r2SCAN meta-GGA run on InCu (space group P63/mmc) finished: formation enthalpy = 0.01 eV per atom
r2SCAN meta-GGA run on Al5As2P2Sb (space group #5) finished: ⟨ε_∞⟩ = 8.411, zero-frequency electronic refractive index (directional average) = 2.900
HSE06 hybrid DFT run on AsBi3Ga4 (space group #160) finished: calculated bandgap energy = 0.00 eV
GGA-PBEsol run on NaLiTa2S4 (space group P-3m1) finished: elastic stiffness constant C13 = 43.38 GPa, elastic stiffness constant C33 = 143.7 GPa, elastic stiffness constant C44 = 49.28 GPa, Voigt-Reuss-Hill Poisson ratio ν_VRH = 0.227, polycrystalline longitudinal elastic wave velocity v_l = 5.079 km/s, aggregate shear-wave velocity V_S = 3.018 km/s
PET-OMat-S (machine-learned potential) run on CuGe2LaRh (space group #119) finished: lowest q = 0 optical phonon frequency ν_opt (minus sign if imaginary) = 65.86 cm-1
HSE06 hybrid DFT run on Rh5Sn3 (space group Cmmm) finished: volume per atom = 15.8 Å³ per atom
mBEEF run on AlCoNbNi (space group #216), at 3 GPa finished: average DOS within approximately ±0.2 eV of the Fermi level = 0.636 states/eV per atom, Fermi velocity averaged over the Fermi surface = 3.104 10⁵ m/s, near-E_F spin polarization = -49.85 %, highest spin magnetic moment among all atomic sites = 1.442 μ_B
r2SCAN+SOC run on chalcopyrite GaInSb2 finished: volume per atom = 31.9 Å³ per atom
DFT-LDA run on CN3Zr4 (space group #221) finished: volume per atom = 11.7 Å³ per atom
PBEsol on HSE06 bands+SOC run on BeZnSe2 (space group R3m), +3% uniaxial strain along [0001] (remark: doubtful) finished: electron mobility averaged over all directions at 300 K = 511.1 cm²/(V s), μ_e along the stress axis at 300 K = 580.1 cm²/(V s), electron mobility μ_e at 300 K averaged over directions normal to the stress axis = 476.7 cm²/(V s), μ_h (300 K, directional average) = 119.0 cm²/(V s), μ_p (∥ stress, 300 K) = 43.27 cm²/(V s), average hole mobility perpendicular to the stress at 300 K = 156.9 cm²/(V s)
WC run on tetragonal O3PbTi (space group #99), +1.5% uniaxial strain along [110] finished: strain energy = 1.822 meV atom⁻¹, axial stress under uniaxial loading (tensile positive) = 3.239 GPa
r2SCAN meta-GGA run on Ta2VIr3Rh3Zn3 (space group Imm2) finished: volume per atom = 14.3 Å³ per atom
WC run on Hf3InTi2 (space group #65), at 6 GPa finished: calculated bandgap energy = 0.00 eV
GGA-PBEsol run on Zn3BiI3 (space group Pm) finished: lowest q = 0 optical phonon frequency ν_opt (minus sign if imaginary) = 21.51 cm-1
r2SCAN meta-GGA run on Rb2ZnSnTe4 (space group I-42m) finished: volume per atom = 36.0 Å³ per atom
HSE06 hybrid DFT run on Hg3Zn2Se2Te3 (space group Imm2) finished: m_e* = 0.04 m_0
PET-OMat-S (machine-learned potential) run on MgO2Zn (space group #115), +1% biaxial strain in the (001) plane finished: strain energy = 0.849 meV atom⁻¹, ⟨σ_∥⟩ (tension positive) = 1.091 GPa
PET-OMAD-S (machine-learned potential) run on Ag3In3SeTe5 (space group #8) finished: aggregate shear-wave velocity V_S = 1.689 km/s, Debye temperature derived from elastic moduli = 191.9 K
HISS run on GaAlIn2PAs3 (space group Pmm2) finished: volume per atom = 24.4 Å³ per atom
HSE12 run on FeTaTe3 (space group #11) finished: total magnetic moment per atom = 0.56 μB/atom
SCAN+rVV10 run on GeO8Pb2Si (space group #12) finished: calculated bandgap energy = 0.22 eV
GGA-PBEsol run on K2S (space group Fm-3m) finished: calculated minimum vertical band gap = 2.562 eV
HSE06 hybrid DFT run on SeV (space group #194), -1.6% biaxial strain in the (0001) plane (remark: not the ground state) finished: lowest q = 0 optical phonon frequency ν_opt (minus sign if imaginary) = 160.3 cm-1
HSE06 hybrid DFT run on BaCu2HfS4 (space group #23), +2.4% uniaxial strain along [100], other dimensions held finished: calculated bandgap energy = 2.38 eV
r2SCAN meta-GGA run on Zr2Al (space group P63/mmc), on the lattice of Ti2Al (remark: without LO-TO splitting) finished: top zone-centre optical mode = 407 cm-1
SG4 run on MoPt2-type Pt2V (space group #71), -1.5% biaxial strain in the (010) plane finished: lowest q = 0 optical phonon frequency ν_opt (minus sign if imaginary) = 112.0 cm-1
r2SCAN meta-GGA run on Al2S3 (space group #167), at 4 GPa (remark: without LO-TO splitting) finished: top zone-centre optical mode = 439 cm-1
SOGGA11 run on RuTi (space group #62) finished: volume per atom = 15.3 Å³ per atom; vs observed: RuTi (Pm-3m): volume = 14.47 Å³/atom (diffraction)
SCAN+rVV10 run on H3KSi (space group #11) finished: volume per atom = 15.4 Å³ per atom; vs observed: H3KSi (Pnma): volume = 16.26 Å³/atom (diffraction)
GGA-PBEsol run on Ag3CuCl4 (space group I-42m), +2.4% biaxial strain in the (100) plane finished: lowest q = 0 optical phonon frequency ν_opt (minus sign if imaginary) = -25.50 cm-1
PET-MAD-S 1.6 (machine-learned potential) run on F6NaRbZn (space group #149) (remark: without LO-TO splitting) finished: top zone-centre optical mode = 480 cm-1
r2SCAN meta-GGA run on AgNi2S4V (space group #111), -1.2% uniaxial strain along [110] finished: avg. transverse strain ε_T = 0.481 %